DFT results

Formula  Symmetry  experiment  Functional  Remark  Highest phonon wavenumber at q = 0 (without LO–TO splitting) [1/cm]
COS  R3m, #160  COS (R3m): highest zone-centre phonon = 2004 cm⁻¹ (film, 65 K, infrared transmission at normal incidence)  HSE06+D3  without LO-TO splitting  2102
NbRhCoCu  F-43m  -  PBEsol  without LO-TO splitting  229
KSrSb  P6₃/mmc, #194  -  LDA  without LO-TO splitting  147
CsLaS₂  P6₃/mmc, #194  -  r2SCAN  without LO-TO splitting  267